First-principles data

r2SCAN predicts that CaAgRhH6 (F-43m) (-1.5% uniaxial strain along [001]) has a lowest zone-centre optic mode frequency (negative when imaginary) of 57.07 1/cm, an average ε_∞ of 5.112, a directionally averaged long-wavelength refractive index of 2.261 and a refractive index difference n_e − n_o of -0.008.
PET-OMat-S (machine-learned potential) gives BaEu4Mg (P4/mmm) a bulk modulus of 11 GPa.
PBEsol predicts that rhombohedral CsNa2RhCl6 (R-3) (pressurized to 8 GPa) has a static k value of 5.6.
r2SCAN+D3(BJ)-ATM gives tetragonal Ag2HgI4 (P-42m) a mean atomic volume of 37.3 Å³ per atom. Measurements on it find a volume of 36.41 Å³/atom (diffraction).
r2SCAN predicts that hexagonal BaLaIn4 (P6/mmm) has a theoretical energy band gap of 0.00 eV.
HISS gives monoclinic SnF2 (C2/m) a theoretical direct gap E_g,dir of 3.612 eV.
TASK predicts that trigonal HfAs2O6F2 (P-3m1) (remark: doubtful) has a hole effective mass (harmonic mean over directions) of 2.413 m0.
SevenNet-0 (machine-learned potential) gives orthorhombic ordered Ba2InAl0.5Ga0.5O5 (Imm2) an E_form of -2.40 eV per atom.